Simulation summary

MgBe2H6 [C2/c]
functional: r2SCAN
net spin moment: 0.00 μB per atom

K4Al3Si3O12 [P-43n]
functional: r2SCAN
E_form: -2.88 eV atom⁻¹

alpha-boric oxide [P3121]
functional: r2SCAN
computed energy band gap: 7.35 eV
experiment: band gap 9.0 eV (α, hexagonal)

Hf4NiB [P2/m]
functional: r2SCAN
V/N: 17.2 Å³ per atom

La2RuZn4 [P4/nmm]
functional: PBEsol+DMFT at 600 K with a fixed double counting
share of the density of states projected onto magnetic ions at the poorer gap edge in dynamical mean-field theory (0 if there is no gap or a wide band sets it): 0.00 %

Cu10In4Ga5AlS20 [I-4], carriers: electrons
functional: HSE06
minimum direct CB1–CB2 splitting near the CBM (HSE06, up to 5 eV): 1.25 eV

CrTiO4 [I41/a]
functional: r2SCAN+U
net spin moment: 0.33 μB per atom

Ti2BC [P-3m1]
functional: r2SCAN
V/N: 10.7 Å³ per atom

La2Ni2Te5 [C2]
functional: r2SCAN+rVV10
V/N: 26.5 Å³ per atom

sodium tetratungstate [C2/m]
functional: G0W0 with spin-orbit coupling
computed energy band gap: 2.70 eV
experiment: Na2W4O13 (P-1): band gap 3.1 eV

AgMnVO4 [Pnma]
functional: r2SCAN+U
V/N: 12.5 Å³ per atom

iron(III) phosphate [C2]
functional: r2SCAN+U
site magnetic moment (max.): 3.33 μ_B
spontaneous magnetization: 0.00 T
magnetic energy difference ΔE = E_other − E_FM (lowest-energy other order): -4 meV per magnetic atom
experiment: FePO4 (Pnma): ordered moment 4.15 μB (for Fe, at 2 K, by neutron diffraction, on a powder)

MgMnV(PO4)2F2 [P-1]
functional: r2SCAN+U
V/N: 11.8 Å³ per atom

Ta5CuC4 [P63/mmc]
functional: r2SCAN
modulus of rigidity: 133.5 GPa
elastic modulus (E): 343 GPa

Cu2NiWS5 [I-42m]
functional: r2SCAN+rVV10
E_form: -0.48 eV atom⁻¹

Li4Y3BiF16 [P-4]
functional: r2SCAN
modulus of rigidity: 32 GPa
elastic modulus (E): 85 GPa

ScTi3N5 [P3m1]
functional: r2SCAN
volumetric mass density: 4.43 g/cc
ΔE vs. competing phases: 55 meV per atom
cohesive energy of the solid: 6.43 eV atom⁻¹
DOS(E_F): 0.29 per eV per atom

(01-12) manganese trifluoride surface [R-3]
functional: r2SCAN+U
surface energy per unit area: 0.45 J/m²

AlRuVO5 [P4/nmm]
functional: r2SCAN+U
site magnetic moment (max.): 1.07 μ_B
spontaneous magnetization: 0.00 T

Fe2IrPd [R-3m]
functional: r2SCAN
site magnetic moment (max.): 3.14 μ_B
spontaneous magnetization: 0.00 T
spin polarization ratio at the Fermi energy (absolute value): 0.00 %
magnetic energy difference ΔE = E_other − E_FM (lowest-energy other order): -65 meV per magnetic atom

(20-21) wurtzite lithium chloride surface
functional: r2SCAN
surface energy per unit area: 0.35 J/m²

WCu3 [P-1]
functional: r2SCAN
V/N: 12.6 Å³ per atom

LaFeSi [P-6m2]
functional: r2SCAN
site magnetic moment (max.): 2.78 μ_B
spontaneous magnetization: 0.00 T
spin polarization ratio at the Fermi energy (absolute value): 0.00 %
magnetic energy difference ΔE = E_other − E_FM (lowest-energy other order): -44 meV per magnetic atom

PrNd3 [I4/mmm]
functional: r2SCAN
modulus of rigidity: 16 GPa
elastic modulus (E): 42 GPa